Simulation summary

We ran DFT (r2SCAN) on the iron hafnium silicide Fe4HfSi3 [P4/mmm, #123] (biaxially strained by -2% in the (001) plane) (remark: without LO-TO splitting) and found that its highest-frequency Γ mode without LO–TO splitting is 454 cm-1.
When Ti2HgI2Br2 [C2/m, #12] is calculated with DFT (r2SCAN), the highest zone-center phonon frequency of the computed cell is 294.5 cm-1 and the excess enthalpy over a mechanical mixture of C2/m Ti2HgBr4 and C2/m Ti2HgI4 is 2.449 meV atom⁻¹.
When ordered Sn0.5Ge0.5O2 [Pmmm, #47] (ε_[100] = +4.5%, uniaxial) is calculated with DFT-LDA, the volume is 11 Å^3/atom.
We ran DFT-LDA on ordered Ga0.5Al0.5As0.5Sb0.5 [Pmc2_1, #26] (biaxially strained by +1% in the (100) plane) and found that its lowest Γ-point phonon frequency excluding acoustic modes (imaginary reported as negative) is 50.07 cm-1.
We ran DFT (PBEsol) on zircon-type lutetium orthovanadate [I4_1/amd, #141] (ε_[110] = +1%, uniaxial) and found that its volume is 13 Å^3/atom. As measured, unstrained LuVO4 (I41/amd) has a volume of 12.80 Å³/atom (298 K, diffraction).
When the sodium calcium phosphide NaCaP [P4/nmm, #129] is calculated with DFT (PBEsol), the lowest Γ-point phonon frequency excluding acoustic modes (imaginary reported as negative) is -55.77 cm-1, the average high-frequency dielectric constant is 6.382 and the n∞ (orientational average) is 2.526.
We ran DFT (PBEsol) on the copper silicide Cu3Si2 [C2/m, #12] (constrained to the Cu3Ga2 lattice) and found that its D(E) averaged from about 0.2 eV below to about 0.2 eV above EF is 0.322 states/eV per atom, its direction-averaged ωp is 7.425 eV and its bulk resistivity × MFP, directional mean is 8.423 10⁻¹⁶ Ω m².
We ran hybrid DFT (HSE06) on MgSe [Cmc21] and found that its calculated energy band gap is 3.6 eV. In experiments on MgSe (zinc blende, F-43m), the band gap is 4.05 eV (300 K).
We ran DFT (r2SCAN) on the gold boride Au2B [P6_3/mmc, #194] (constrained to the Pt2B lattice) and found that its nearest-neighbor distance averaged over all atoms is 2.213 Å and its average distance from the Au site to its 3 nearest neighbors is 2.213 Å.
We ran MACE-MPA-0 (machine-learned potential) on the Ti-Pt-Ag compound TiPtAg [I4mm, #107] and found that its formation energy per atom is -0.5 eV/atom.
When MoMn3Ge2C2 [P3m1] is calculated with SevenNet-l3i5 (machine-learned potential), the GH is 44.63 GPa, the modulus of elasticity (Hill average) is 123.0 GPa, the single-crystal elastic constant C11 is 214.7 GPa, the single-crystal elastic constant C12 is 133.4 GPa, the single-crystal elastic constant C13 is 148.1 GPa and the single-crystal elastic constant C33 is 223.7 GPa.
When FePd2Rh [I-4m2] (at 4 GPa) is calculated with DFT (PBEsol), the volume is 13 Å^3/atom.
We ran DFT (PBEsol) on the V-Ir compound VIr7 [Fm-3m, #225] and found that its D(E) averaged from about 0.2 eV below to about 0.2 eV above EF is 0.757 states/eV per atom, its GH is 238.9 GPa, its modulus of elasticity (Hill average) is 590.1 GPa, its single-crystal elastic constant C11 is 622.8 GPa, its single-crystal elastic constant C12 is 245.3 GPa and its single-crystal elastic constant C44 is 279.7 GPa.
We ran DFT (r2SCAN) on the hafnium cobalt phosphide HfCoP [P-6m2, #187] (remark: without LO-TO splitting) and found that its highest-frequency Γ mode without LO–TO splitting is 432 cm-1.
When the Mg-La-Cu compound Mg3La2Cu [Pmm2, #25] is calculated with DFT (r2SCAN), the lattice constant a is 3.441 Å, the lattice constant b is 5.126 Å, the lattice parameter c is 8.897 Å, the crystallographic density Dx is 4.383 g/cm^3, the nearest-neighbor distance averaged over all atoms is 3.034 Å and the mean nearest-neighbour (NN) distance of copper for a coordination number of 11 is 3.232 Å.
We ran DFT (PBEsol) on anti-NiAs-type niobium nitride and found that its volume is 10 Å^3/atom. Experiment gives it a volume of 10.55 Å³/atom (diffraction).